DFT results

ilmenite cobalt metastannate
functional: PBE+U
magnetic moment per atom: 0.00 μ_B/atom

Au5Ag in P2/m, +1.2% biaxial strain in the (001) plane
functional: PET-OMAD-S (machine-learned potential)
strain energy: 2.113 meV atom⁻¹
average in-plane normal stress (+ tensile, − compressive): 1.600 GPa

Ga<sub>3</sub>In<sub>2</sub>N<sub>2</sub>As<sub>3</sub> in Imm2, orthorhombic, +1% strain applied along the [100] axis
functional: DFT-PBE
cell volume per atom: 20.4 Å³ per atom

TiZrLaKO<sub>6</sub> in P2/m, monoclinic, under an applied pressure of 3 GPa
functional: hybrid DFT (HSE06)
calculated E<sub>gap</sub>: 3.61 eV

TaTe<sub>2</sub> (tantalum(IV) telluride), nanosheet
functional: DFT (LDA)
remark: without LO-TO splitting
highest optical phonon frequency at Γ: 224 cm⁻¹

In2GaAlAs4 in R3m, no. 160
functional: PBE+D3(BJ)
cell volume per atom: 25.8 Å³ per atom

ZrTiO4 in I-4m2, +1% biaxial strain in the (001) plane
functional: rigid-ion Morse (force field)
strain energy: 3.205 meV atom⁻¹
average in-plane normal stress (+ tensile, − compressive): 3.941 GPa

In<sub>2</sub>TeS in R-3m, rhombohedral
functional: DFT (r2SCAN)
remark: doubtful: it includes the strain energy of another functional's geometry
formation enthalpy: -0.42 eV per atom

Al<sub>4</sub>GaAs<sub>5</sub> in Cm, monoclinic, -3% strain applied along the [001] axis
functional: DFT (r2SCAN)
longest As–X distance (X = first-shell neighbor): 2.455 Å
average Poisson strain: 0.615 %

LuCs<sub>3</sub>Br<sub>6</sub> in Fm-3m, cubic, under an applied pressure of 0.5 GPa
functional: DFT (r2SCAN)
lattice parameter along the a axis: 12.08 Å
theoretical density: 3.964 g/cm3
nearest-neighbor distance averaged over all atoms: 3.092 Å
shortest Lu–neighbor distance in the first coordination shell: 2.719 Å
longest Lu–X distance (X = first-shell neighbor): 2.719 Å
ΔV/V: -3.232 %

Si<sub>3</sub>Ge<sub>5</sub> in P-43m, cubic
functional: DFT (LDA)
CBM effective mass: 0.10 m_0

HfZrVN3 in P3m1
functional: DFT (LDA)
remark: doubtful
calculated E<sub>gap</sub>: 0.00 eV

wurtzite gallium(III) phosphide in P6<sub>3</sub>mc, hexagonal, under +3.6% shear between [0001] and [11-20]
functional: GFN1-xTB (tight binding)
strain energy: 2.930 meV atom⁻¹
shear stress σ<sub>s</sub>: 1.162 GPa

AlIn<sub>3</sub>As<sub>4</sub> in Cm, monoclinic
functional: DFT-PBE
lattice parameter along the a axis: 14.21 Å
cell parameter along the b axis: 4.285 Å
unit-cell edge length c: 7.422 Å
theoretical density: 5.009 g/cm3
nearest-neighbor distance averaged over all atoms: 2.575 Å
lattice angle β of the conventional cell: 100.0 degrees

LaB<sub>6</sub> (lanthanum hexaboride) in Pm-3m, cubic
functional: DFT-PBE
lattice parameter along the a axis: 4.154 Å
theoretical density: 4.719 g/cm3
nearest-neighbor distance averaged over all atoms: 1.858 Å
experimental value: a = 4.157 Å (CaB6 type), density = 4.7 g/cm³

Ni<sub>3</sub>Pt<sub>3</sub>GeSi<sub>2</sub> in I-4m2, tetragonal, +0.75% equibiaxial strain in (001)
functional: DFT (r2SCAN)
calculated E<sub>gap</sub>: 0.00 eV

high-temperature tetragonal niobium oxide phosphate, -2% equibiaxial strain in (001)
functional: PET-OMat-S (machine-learned potential)
minimum optical phonon frequency ω<sub>min</sub> at the Γ point (imaginary modes negative): -60.14 cm⁻¹

matlockite (PbFCl) in P4/nmm, +3% biaxial strain in the (001) plane
functional: DFT-PBE
CBM effective mass: 0.46 m_0

Zr<sub>3</sub>HfO<sub>8</sub> in C2/m, monoclinic
functional: DFT-PBEsol
cell volume per atom: 12.7 Å³ per atom

Ge<sub>4</sub>S<sub>7</sub>Se in P3m1, trigonal, at the lattice parameters of Sn<sub>4</sub>S<sub>7</sub>Se
functional: PBE+D3(BJ)
nearest-neighbor distance averaged over all atoms: 2.520 Å
average nearest-neighbor distance at the 6-coordinate Ge site: 2.523 Å

BeS<sub>2</sub> in Cccm, orthorhombic, +1.5% equibiaxial strain in (001)
functional: SCAN
CBM effective mass: 0.33 m_0

Cr<sub>3</sub>LuB<sub>4</sub>O<sub>12</sub> in R32, rhombohedral
functional: PBE+U
formation enthalpy: -2.84 eV per atom

AlGa<sub>3</sub>As<sub>4</sub> in P-4m2, tetragonal, +1% equibiaxial strain in (001)
functional: GW (G₀W₀@PBE)
calculated E<sub>gap</sub>: 1.29 eV
experimental value: Ga0.75Al0.25As (alloy, F-43m): band gap = 1.81 eV (film, 300 K, direct, reflectivity)

rutile vanadium(IV) oxide, -1.2% strain applied along the [001] axis
functional: DFT-PBEsol
cell volume per atom: 9.7 Å³ per atom
experimental value: unstrained VO2 (P42/mnm): volume = 9.77 Å³/atom (diffraction)